Computed values

DFT (PBEsol) gives AuSn2In (I-4m2) (remark: without LO-TO splitting) an ω_max(Γ) of 129 cm-1.
rVV10 predicts that AlCl2I (C2/m) has a calculated Eg^dir of 3.456 eV.
SCAN gives Ba5SnS6 (C2/m) (remark: doubtful: it includes the strain energy of another functional's geometry) a ΔHf of -2.07 eV per atom.
MACE-MPA-0 (machine-learned potential) predicts that Ca3AlO (Pm-3m) (uniaxial strain ∥ [110]: +0.5%) has a strain energy Es of 0.138 meV atom⁻¹ and a uniaxial stress (+ tensile, − compressive) of 0.384 GPa.
As measured, unstrained SrO2 (I4/mmm) has a volume of 13.76 Å³/atom (diffraction). PET-OMat-S (machine-learned potential) predicts that SrO2 (C2/c) (-2.25% biaxial strain in the (001) plane) has a volume per atom of 15.3 Å³ per atom.
r2SCAN meta-GGA gives SrGeBr6 (Fm-3m) (remark: without LO-TO splitting) an ω_max(Γ) of 202 cm-1.
Experiment gives unstrained In2O3 (cubic bixbyite, Ia-3) a highest zone-centre phonon of 636.2 cm⁻¹ (single crystal, 10 K, Raman spectroscopy). HSE06 hybrid DFT predicts that In2O3 (C2/m) (-1.5% uniaxial strain along [100]) (remark: without LO-TO splitting) has an ω_max(Γ) of 667 cm-1.
rev-vdW-DF2 gives Al2Si2O7 (C2/m) a calculated Eg^dir of 5.315 eV.
DFT (PBEsol) gives Zr2TeSe (Imma) (remark: doubtful: it relaxed to a cell whose proportions differ from the given one's by over 8%) a calculated electronic band gap of 0.00 eV.
DFT-LDA predicts that Sn2In2Te5 (Cm) has a D(E) averaged from about 0.2 eV below to about 0.2 eV above EF of 0.349 states/eV per atom.
PET-OMat-S (machine-learned potential) predicts that CaCo2Si2 (I4/mmm) has a volume per atom of 15.0 Å³ per atom.
DFT (PBEsol) predicts that GaPbIO6 (P312) ((0001) biaxial strain, ε = -0.5%) has an ε(0) of 17.5.